Calculated properties

## MgSc2N in R-3m
HSE12s results
lowest q = 0 optical phonon frequency ν_opt (minus sign if imaginary): 121.6 1/cm

## Cu2Sb (dicopper antimonide) in P63/mmc
DFT (PBEsol) results
volume: 16.3 Å3/atom
lab value: Cu2Sb (P4/nmm): volume 16.28 Å³/atom (diffraction)

## Ba2PdLi in R3m
HSE06 hybrid DFT results
volume: 39.4 Å3/atom

## Sr2RuGa in R3m
HSE06 hybrid DFT results
near-Fermi-level density of states (DOS, window half-width ≈ 0.2 eV): 0.601 states/eV per atom
mean carrier speed at the Fermi energy: 4.994 10⁵ m/s

## BaSrIn4S4Se4 in C222, pressure: 4 GPa
DFT (PBEsol) results
calculated minimum direct energy gap: 2.046 eV

## CdZn4Se4Te in R3m, pressure: 1 GPa
r2SCAN meta-GGA results
remark: without LO-TO splitting
highest-frequency Γ mode without LO–TO splitting: 238 1/cm

## Cs5AgBr4 in I4/mmm
DSH results
calculated minimum direct energy gap: 2.764 eV

## zinc-blende GaP in F-43m
HSE06 hybrid DFT results
calculated bandgap energy: 2.30 eV
lab value: band gap 2.26 eV (300 K)